{"compound": "sodium iridium sulfide NaIrS₂", "space_group": "#166", "method": "DFT (LDA)", "volume [Å³ per atom]": 17}
{"compound": "Al7As4Sb3", "space_group": "R3m", "method": "PET-OMat-S+D3(BJ) (machine-learned potential)", "volume [Å³ per atom]": 25}
{"compound": "tetragonal SiS₂", "system": "+0.8% equibiaxial strain in (100)", "observed": "unstrained SiS2 (I-42d): volume 21.34 Å³/atom (diffraction)", "method": "SG4", "volume [Å³ per atom]": 22}
{"compound": "ScRuNiIn", "space_group": "F-43m", "method": "TPSS", "volume [Å³ per atom]": 16}
{"compound": "intermetallic Y₂CuAgSn", "space_group": "#6", "method": "GAM", "remark": "doubtful: it relaxed to a cell whose proportions differ from the given one's by over 8%", "volume [Å³ per atom]": 23}
{"compound": "intermetallic TiMnPt₂", "space_group": "#139", "method": "BEEF-vdW", "volume [Å³ per atom]": 15}
{"compound": "SrGaP", "space_group": "P3m1", "method": "DFT-PBEsol", "volume [Å³ per atom]": 24}
{"compound": "BaLiN", "space_group": "I4mm", "method": "SevenNet-l3i5 (machine-learned potential)", "volume [Å³ per atom]": 20}
{"compound": "intermetallic Ti₂ZnSn", "space_group": "#123", "method": "DFT (LDA)", "volume [Å³ per atom]": 16}
{"compound": "Ta2WSiC4", "space_group": "P3m1", "system": "+0.8% biaxial strain in the (0001) plane", "method": "hybrid DFT (HSE06)", "volume [Å³ per atom]": 13}
{"compound": "intermetallic Mg₃Hf₄Zr₂", "space_group": "#2", "method": "DFT (r2SCAN)", "volume [Å³ per atom]": 23}
{"compound": "intermetallic Zr₂AgAl", "space_group": "#65", "method": "SG4", "volume [Å³ per atom]": 19}
{"compound": "LuIn₃O₄F₄", "space_group": "#1", "method": "DFT-PBEsol", "volume [Å³ per atom]": 13}
{"compound": "SiGeO₄", "space_group": "#9", "system": "+1.6% equibiaxial strain in (001)", "method": "r2SCAN-L", "volume [Å³ per atom]": 16}
{"compound": "intermetallic MnAlSn", "space_group": "#62", "system": "+0.8% equibiaxial strain in (001)", "method": "hybrid DFT (HSE06)", "volume [Å³ per atom]": 15}
{"compound": "francium zinc antimonide Fr₄ZnSb₂", "space_group": "#166", "method": "B1WC", "volume [Å³ per atom]": 52}